First-principles data

LDA run on IrRh2Co4 in C2/m, (100) surface, 4.2 Å film finished: calculated bandgap = 0.00 eV
PBEsol run on Sn₅S₆ in C2/m, no. 12 finished: E_f = -0.44 eV/atom
r²SCAN run on ZrSi2 in Cmcm, Fe substituting for Si (next to 2 Si and 6 Zr), 1 in 36 finished: lattice constant a = 3.702 Å, cell length b = 14.78 Å, c-axis length = 3.672 Å, average distance from the dopant site to its 8 nearest neighbors = 2.712 Å, relative change in volume per atom = -0.076 %
HSE06 run on Fr3CsH4O4 in P1 finished: E_f = -1.24 eV/atom
PBEsol run on Sr₃Ga₃Ge₂NbO₁₄ in P321, no. 150, substitutional Co on the Ga site, 1 in every 6 substituted (remark: doubtful: two programs disagree under PBEsol) finished: substitutional energy = 3.31 eV
r²SCAN run on ordered Ga₀.₅Al₀.₅Sb in P4̄m2, no. 115, substitutional Ge on the Ga site (site 1 of 2), 1 in every 6 substituted finished: lattice constant a = 4.369 Å, c-axis length = 18.50 Å, average distance from the dopant site to its 4 nearest neighbors = 2.727 Å, relative change in volume per atom = 0.916 %
r²SCAN run on blue gold (AuIn₂), substitutional Ti on the In site, 1 in every 16 substituted finished: lattice constant a = 6.531 Å, average distance from the dopant site to its 4 nearest neighbors = 2.721 Å, relative change in volume per atom = -1.554 %
BLYP run on Ba₂IrO₆ in P6₃mc, no. 186, neutral vacancy on the Ba sublattice (site 1 of 2), supercell size: 54 atoms finished: density of states N(E) averaged over approximately EF ± 0.4 eV = 0.588 states/eV per atom
r2SCAN+rVV10 run on (0001)-oriented Mg₃Zr₄ surface in P6₃/m, no. 176, film thickness 9.9 Å finished: γ_surf = 1.46 J m⁻²
MS-B86bl run on Mg₃ScZr₂ in C2/m, no. 12 finished: density of states N(E) averaged over approximately EF ± 0.4 eV = 0.894 states/eV per atom
PBEsol run on alpha-cristobalite BeF2 in P41212, (001) surface, 5.0 Å film finished: E_vac − E_CBM = 2.22 eV
r²SCAN run on (1 1 1)-oriented Sr₂Ca₆Ir surface in Fm3̄m, no. 225, film thickness 6.5 Å finished: vacuum work function = 2.71 eV
PBEsol run on In₂NP in P3m1, no. 156, substitutional S on the P site (site 1 of 2), 1 in every 8 substituted finished: calculated ε(lowest unoccupied) − ε(highest occupied) = 0.000 eV
PBEsol run on (0 0 1)-oriented Ti₄MoC₄ surface in I4/m, no. 87, film thickness 4.3 Å finished: γ_surf = 1.93 J m⁻²
HSE06 run on CaCu₂Si in P6₃/mmc, no. 194, substitutional Zn on the Cu site, 1 in every 16 substituted (remark: doubtful) finished: density of states N(E) averaged over approximately EF ± 0.4 eV = 0.241 states/eV per atom
HSE06 run on ordered In₀.₃₇₅Ga₀.₆₂₅P in Amm2, no. 38, neutral vacancy on the Ga sublattice (site 2 of 3), supercell size: 32 atoms finished: calculated max. energy gap near EF = 1.609 eV, calculated ε(lowest unoccupied) − ε(highest occupied) = 0.000 eV
MS0 run on Pd₃Ge in I4/mcm, no. 140 finished: density of states N(E) averaged over approximately EF ± 0.4 eV = 0.339 states/eV per atom
optB88-vdW run on Hf2PtGa2 in C2/m, (100) surface, 9.0 Å film (remark: doubtful: it includes the strain energy of another functional's geometry) finished: γ_surf = 1.88 J m⁻²
PET-OMAD-S (machine-learned potential) run on NiAs-type PtSn, substitutional Y on the Pt site, 1 in every 16 substituted finished: substitutional energy = 1.18 eV
WC run on Co3Al4 in R3m, (11-20) surface, 4.1 Å film (remark: doubtful: it includes the strain energy of another functional's geometry) finished: γ_surf = 1.89 J m⁻²
PBEsol run on (0 1 0)-oriented MnFe₃Co₂ surface in Cmmm, no. 65, film thickness 6.0 Å finished: average nearest-neighbor distance = 2.377 Å, z_max − z_min of the slab's atomic positions = 3.970 Å, shortest interatomic distance d_min = 2.329 Å
r²SCAN run on AgTlI₂ in I4/mcm, no. 140, neutral I self-interstitial, supercell size: 32 atoms finished: calculated max. energy gap near EF = 0.577 eV, calculated ε(lowest unoccupied) − ε(highest occupied) = 0.577 eV
r²SCAN run on VPt3S3Se5 in Cm, sheet, 1 layer finished: net magnetic moment μ = 0.08 μB/atom
PBEsol run on MoN (molybdenum mononitride) in P6₃/mmc, no. 194 (remark: doubtful: the average over energy may be far from the value at the Fermi level itself, and can even change the other way) finished: density of states N(E) averaged over approximately EF ± 0.4 eV = 0.403 states/eV per atom
PBEsol run on CrZn₈ in I4/mmm, no. 139 finished: density of states N(E) averaged over approximately EF ± 0.4 eV = 0.333 states/eV per atom, spin polarization ratio near the Fermi energy = 3.22 %, maximum atom-resolved spin moment = 2.947 μ_B
PBEsol run on Zn3Cd5Te8 in P1 finished: V/N = 37.3 Å³/atom
HISS run on Pt2Ag in P-3m1 finished: density of states N(E) averaged over approximately EF ± 0.2 eV = 0.612 states/eV per atom, mean Fermi velocity ⟨vF⟩ = 7.170 10⁵ m/s
HSE06 run on orthorhombic AgCNS in Pnnm, W substituting for Ag, 12.5% W (remark: doubtful: a hybrid seldom loses a moment, so this one has probably kept a false state from its start) finished: calculated max. energy gap near EF = 1.763 eV, calculated ε(lowest unoccupied) − ε(highest occupied) = 0.000 eV, total spin magnetic moment of the cell = 0.000 μ_B, maximum atom-resolved spin moment = 0.000 μ_B; vs observed: AgCNS (C2/c): band gap = 3.4 eV (powder, nanostructure, diffuse reflectance)
r²SCAN run on NiPS in Pca21 finished: E_f = -0.43 eV/atom
r²SCAN run on Cd₄ZnHgS₆ in Cm, no. 8 finished: theoretical density = 5.136 g/cc, average nearest-neighbor distance = 2.459 Å, lattice constant a = 7.101 Å, cell length b = 12.33 Å, c-axis length = 7.106 Å, conventional-cell β = 109.3 °
r²SCAN run on GeSiC₃ in R3̄m, no. 166, substitutional Al on the Si site, 1 in every 8 substituted finished: lattice constant a = 3.071 Å, c-axis length = 38.19 Å, average distance from the dopant site to its 3 nearest neighbors = 1.944 Å, relative change in volume per atom = 0.781 %
PBEsol run on NbRh2Pt in P4/mmm, V substituting for Nb, 1 in 8 finished: substitutional energy = 0.83 eV